Simulation summary

GeSb$_{2}$Te$_{4}$ (GST124), free-standing 2D crystal, +0.75% biaxial strain in its plane | PBEsol (remark: doubtful: the gap is so narrow that the bands may be inverted) | mean electron mass: 0.09 electron masses
WTaGeSi$_{3}$ (No. 8) | AM05 | density of states within about 0.2 eV of the Fermi level: 0.236 states/eV per atom
Pb4HfO6 (R-3c) | PBE0@PBE | calculated band gap: 3.11 eV
Ta$_{2}$NbC$_{3}$ (No. 174) | PBE (remark: doubtful: it includes the strain energy of another functional's geometry) | energy of formation: -0.13 eV per atom
Sn$_{3}$GeSe$_{4}$ (No. 74) | mBJ | mean electron mass: 0.17 electron masses
Na$_{2}$NbPO$_{6}$ (No. 155) | revPBE | energy of formation: -1.89 eV per atom
CdZnSSe (No. 156), -0.75% biaxial strain in the (0001) plane | revTPSS | calculated band gap: 0.90 eV [experiment: Cd0.5Zn0.5S0.5Se0.5 (wurtzite, P63mc): band gap 2.45 eV (film, 300 K, optical transmission)]
ScOCl (P4/nmm) | r²SCAN | lowest optical phonon at the zone centre (negative if imaginary): 47.11 cm⁻¹ | mean electronic relative permittivity: 3.917 | long-wavelength refractive index (mean over directions): 1.979 | birefringence (extraordinary less ordinary index): -0.268
AlIn3O6 (R3) | PBE | lattice constant a: 5.392 Å | lattice constant c: 14.26 Å | density: 6.485 g/cm³ | mean distance to the nearest neighbour: 2.017 Å
Co2Ni3Si10 (Immm) | LDA (remark: doubtful: it includes the strain energy of another functional's geometry) | energy of formation: -0.47 eV per atom
Pt$_{2}$AgZn (No. 47), -2% biaxial strain in the (100) plane | PET-MAD-S 1.6 (machine-learned potential) (remark: without LO-TO splitting) | top optical phonon: 195 cm⁻¹
trigonal Te (P3121) | PET-OMat-S+D3(BJ) (machine-learned potential) | volume: 32.8 Å³ per atom [experiment: volume 34.00 Å³/atom (diffraction)]